Computed values

Formula, Space group, System, Theory, Result, observed
ThNF, R-3m, +1.5% biaxial strain in the (0001) plane, DD-RSH-CAM, calculated smallest direct gap 4.261 eV, unstrained ThNF (R-3m): band gap = 3.0 eV (approximate experimental value)
ScZn2Ge, P4/mmm, -, PBEsol, "resistivity times mean free path, ρλ (mean over directions) 12.73 10⁻¹⁶ Ω m²; resistivity times mean free path, ρλ (in the basal plane) 11.90 10⁻¹⁶ Ω m²; resistivity times mean free path, ρλ (along c) 14.79 10⁻¹⁶ Ω m²; Poisson's ratio (Hill average) 0.229; longitudinal speed of sound in a polycrystal 5.181 km/s; transverse speed of sound in a polycrystal 3.071 km/s", -